Calculated properties

Within r²SCAN+D3(BJ)-ATM, monoclinic As5B3GaIn [Cm] is found to have a cell volume per atom of 18 Å³/atom.

rhombohedral Ag3K2RbSb2 [R-3m] was studied in rev-vdW-DF2, where its cell volume per atom equals 32 Å³/atom.

monoclinic LaRb2Te4Y [P2/m] was studied in MACE-MPA-0 (machine-learned potential), where its cell volume per atom equals 40 Å³/atom.

Within PET-MAD-S 1.6 (machine-learned potential), trigonal Ge3S2Te [P-3m1] is found to have a cell volume per atom of 22 Å³/atom.

cubic CuHfInPd [F-43m] was studied in r²SCAN, where its cell volume per atom equals 17 Å³/atom.

orthorhombic Al3As3GaP [Pmm2] was studied in r²SCAN, where its cell volume per atom equals 22 Å³/atom.

rhombohedral Au3GeSr2 [R-3m] ((0001) biaxial strain, ε = -1.5%) was studied in HSE06, where its cell volume per atom equals 23 Å³/atom.

monoclinic CdHgTe4Zn2 [Cm] (ε_[100] = +1%, uniaxial) was studied in PBEsol, where its cell volume per atom equals 31 Å³/atom.

monoclinic Mg4S4SeTeZn2 [Cm] was studied in r²SCAN, where its cell volume per atom equals 24 Å³/atom.

Within r²SCAN, monoclinic BiSc2Te [C2/m] is found to have a cell volume per atom of 26 Å³/atom.

rhombohedral F6GePd [R-3m] was studied in r²SCAN (remark: doubtful: it relaxed to a cell whose proportions differ from the given one's by over 8%), where its cell volume per atom equals 15 Å³/atom.

hexagonal Al6IrSi2 [P-62m] was studied in r²SCAN, where its cell volume per atom equals 16 Å³/atom.

Within rVV10, trigonal Hf4S2Se5Te [P3m1] is found to have a cell volume per atom of 26 Å³/atom.

PtTe5 [Cmmm] was studied in optPBE-vdW, where its cell volume per atom equals 31 Å³/atom.

Within r²SCAN, rock-salt AsIn ((001) biaxial strain, ε = -1%) is found to have a cell volume per atom of 23 Å³/atom. As measured, unstrained AsIn (F-43m) has a volume of 27.79 Å³/atom (diffraction).

Within r²SCAN, tetragonal AsCuGa2S2 [I-4m2] is found to have a cell volume per atom of 20 Å³/atom.

Within PET-OMAD-S (machine-learned potential), tetragonal Cd5Ni4Pd2Zn [I4/mmm] (at 3 gigapascals) is found to have a cell volume per atom of 14 Å³/atom.

MgAlGaSnAs4 [I-4] (at 4 GPa) was studied in PBEsol+D3(BJ), where its cell volume per atom equals 23 Å³/atom.

C2F4 [P21/c] was studied in r²SCAN+D3(BJ) (remark: doubtful: two programs disagree under rVV10), where its cell volume per atom equals 12 Å³/atom.

Within HSE06, KInO2 [P63/mmc] (-1% biaxial strain in the (11-20) plane) is found to have a cell volume per atom of 14 Å³/atom.

orthorhombic Cu2SnTe3 [Imm2] was studied in PET-MAD-S 1.6 (machine-learned potential), where its cell volume per atom equals 29 Å³/atom.

tetragonal Nb4NiPd3Ta4 [I4mm] (at 1.5 gigapascals) was studied in r²SCAN, where its cell volume per atom equals 16 Å³/atom.

orthorhombic AlSe4W [Cmmm] was studied in PET-OMAD-S (machine-learned potential), where its cell volume per atom equals 22 Å³/atom.

Lu2NSeF [C2/m] was studied in r²SCAN, where its cell volume per atom equals 17 Å³/atom.